r2SCAN+rVV10 predicts that Na3Ce2PuTe6 in C2/m has a NV (300 K) of 1.5e+21 per cm³, a spacing between the uppermost valence band and the next one of like spin of 0.00 eV and an absolute energy difference between the majority- and minority-spin VBMs of 0.80 eV.
r2SCAN+U predicts that NiIn(BO3)2 in P-1 has an elastic tensor component C44 of 73.3 GPa, an elastic tensor component C55 of 72.8 GPa, an elastic tensor component C66 of 103 GPa, an elastic tensor component C14 of -25.2 GPa, an elastic tensor component C15 of 26.4 GPa and an elastic tensor component C16 of -17.5 GPa.
DFT (r2SCAN) predicts that Ni2Sb3Te in Pm has a DOS(EF) (with SOC) of 0.43 per eV per atom.
r2SCAN+U predicts that Fe5V(PO4)6 in P1 has an atomic volume of 11.9 Å3/atom.
DFT (r2SCAN) predicts that CoPd2Pt5 in Fmmm has a net magnetization of 0.53 Bohr magnetons per atom.
r2SCAN+rVV10 gives C20H6F10N2O2 in P-1 an avg. Bader charge (C) of 0.52 e, an avg. Bader charge (H) of 0.22 e, an avg. Bader charge (O) of -1.23 e, an avg. Bader charge (N) of -1.33 e and an avg. Bader charge (F) of -0.67 e.
DFT (r2SCAN) predicts that PdZn3 in Pmmn has a K0 of 130 GPa.
DFT (r2SCAN) gives WPd4Au in Pmmm (remark: metallic, and in good metals electrons carry most of the heat) a bulk modulus divided by modulus of rigidity of 2.71, a longitudinal wave speed cL of 4.60 km s⁻¹, a shear wave velocity of 2.29 km s⁻¹, a mean sound velocity vm of 2.57 km s⁻¹, a Debye temp. of 308 K and a κ_min of 0.83 W/(m K).
DFT (r2SCAN) predicts that LiSc3Pu3S8 in R-3m has an electron mass m* in the basal (ab) plane of 2.7 m_e and an electron effective mass along [001] of 6.2 m_e.
DFT (r2SCAN) predicts that RbLiInF5 in C2/c has a computed minimum direct band gap of 6.01 eV.
r2SCAN+rVV10 predicts that TlHgNbBr6 in P-31c has an avg. Bader charge (Tl) of 0.74 e, an avg. Bader charge (Hg) of 0.15 e, an avg. Bader charge (Nb) of 2.10 e and an avg. Bader charge (Br) of -0.50 e.
DFT (r2SCAN) predicts that Hf7Sb2As2 in Imm2 has an interband ε2 at 0.5 eV of 50, an interband ε2 at 0.75 eV of 38, an interband ε2 at 1 eV of 24, an interband ε2 at 1.25 eV of 22, an interband ε2 at 1.5 eV of 23 and an interband ε2 at 2 eV of 19.
DFT (r2SCAN) gives Ta3Nb4In in P4/mmm an electron occupation of the 5d subshell per tantalum atom of 4.0, a centre of gravity of the occupied Ta 5d states with respect to the Fermi energy of -1.68 eV, an electron occupation of the 4d subshell per niobium atom of 4.3, a centre of gravity of the occupied Nb 4d states with respect to the Fermi energy of -1.79 eV, an electron occupation of the 5s subshell per indium atom of 1.0 and a centre of gravity of the occupied In 5s states with respect to the Fermi energy of -6.56 eV.
DFT (r2SCAN) gives BaCu2GaAl2 in Cmcm an electron occupation of the 4p subshell per gallium atom of 2.6, a centre of gravity of the occupied Ga 4p states with respect to the Fermi energy of -3.27 eV, an electron occupation of the 3p subshell per aluminum atom of 2.7 and a centre of gravity of the occupied Al 3p states with respect to the Fermi energy of -3.03 eV.
DFT (r2SCAN) predicts that Cs3KCd2F9 in P-3m1 has an average spin moment per Cd atom including induced moments of 0.18 μB.
DFT (r2SCAN) gives YSc4Se5 in Immm a position of the reflectivity dip of 430 nm and a reflectivity at the dip of 6 %.
r2SCAN+rVV10 predicts that KTlTaCl6 in P-31c has a ΔHf of -1.65 eV atom⁻¹.
DFT (r2SCAN) predicts that RbGd3F10 in P63mc has an electron occupation of the 2p subshell per fluorine atom of 5.6 and a normalized first moment of the occupied F 2p projected density of states about the VBM of -1.53 eV.
r2SCAN+rVV10 predicts that Fr2AmBr4 in I4/mmm has a saturation magnetic polarisation Js of 0.26 T.
hybrid DFT (HSE06) gives Sr2Mg(BO3)2 in R-3m a computed minimum direct band gap of 6.19 eV and a computed Eg (with SOC) of 6.19 eV. Measurements on Sr2Mg(BO3)2 (C2/m) find an optical gap of 7.21 eV (single crystal, UV cut-off edge in transmission).
r2SCAN+rVV10 predicts that K5CuO2S in P4/mmm has an atomic volume of 25.9 Å3/atom.
r2SCAN+rVV10 predicts that MgCuSn2As4 in I-4 has a density of states at the Fermi energy of 0.43 per eV per atom.
DFT (r2SCAN) gives Nb2Pd9In in P4/mmm an atomic volume of 15.5 Å3/atom.
r2SCAN+U gives Ni2Mn3W(PO4)6 in P1 a K0 of 110 GPa.
r2SCAN+U gives LaUO2Cl2 in P4mm an energy above the ground-state hull of 0.0 meV/atom and a D_calc of 6.90 g/cc.
r2SCAN+rVV10 shifted to the HSE06 gap gives C5H8N6O in P-1 a principal refractive index at 589 nm (20° from b) of 1.51, a refractive index at 589 nm in a direction 44° from the a axis of 1.99 and a refractive index (589 nm, 26° from c) of 2.03.
DFT (r2SCAN) gives Sc2ZrInB in P4/mmm a partial DOS of Sc 3d states at EF per eV and Sc atom of 0.26, a partial DOS of Zr 4d states at EF per eV and Zr atom of 0.37, a partial DOS of In 5s states at EF per eV and In atom of 0.002, a partial DOS of In 5p states at EF per eV and In atom of 0.068 and a partial DOS of B 2p states at EF per eV and B atom of 0.21.
DFT (r2SCAN) gives Sc4Ru3Ga in R-3m a computed electronic band gap of 0.00 eV.
hybrid DFT (HSE06) gives PtF4 in Fdd2 a computed electronic band gap of 3.44 eV.
DFT (r2SCAN) gives Ni2Pd3Pt2 in C2/m a net magnetization of 0.54 Bohr magnetons per atom.
DFT (r2SCAN) predicts that CaAgAu in Pnma has an avg. Bader charge (Ca) of 1.43 e, an avg. Bader charge (Ag) of -0.31 e and an avg. Bader charge (Au) of -1.12 e.
DFT (r2SCAN) predicts that Sr2YSnO6 in P21/c has a saturation magnetic polarisation Js of 0.080 T and a spin polarization of the density of states at the Fermi level of -100 %.